Ta₃NbMo₂ (P4/mmm)
functional: MACE-MPA-0 (machine-learned potential)
atomic volume: 17 Å³ per atom

Sc₂ZnGa (P4/mmm)
functional: rev-vdW-DF2
atomic volume: 18 Å³ per atom

ZrBiSe (C2/m)
functional: r2SCAN
atomic volume: 25 Å³ per atom

Mo3SnS7Te (P3m1)
functional: LDA
atomic volume: 19 Å³ per atom

Pb₂WO₅ (C2/c)
functional: r2SCAN
atomic volume: 15 Å³ per atom

ZrWMo₂Si₈ (P4/mmm)
functional: HISS
atomic volume: 14 Å³ per atom

SrSnSO₆ (P312)
functional: PET-OMat-S (machine-learned potential)
atomic volume: 13 Å³ per atom

LaAgCuZn₃ (Amm2)
functional: PBEsol
atomic volume: 18 Å³ per atom

hafnium silicate (I4₁/amd), -1% biaxial strain parallel to (100)
functional: WC
atomic volume: 11 Å³ per atom
observed: unstrained HfSiO4 (I41/amd): volume 10.73 Å³/atom (diffraction)

Ga₄Sb₃P (P4̄3m), uniaxially strained by -3% along [111]
functional: PBEsol
atomic volume: 26 Å³ per atom

GaB₃N₂As₂ (Imm2)
functional: r²SCAN+D3(BJ)
atomic volume: 16 Å³ per atom

Ca4N2HI (R-3m)
functional: PET-OMat-S (machine-learned potential)
atomic volume: 20 Å³ per atom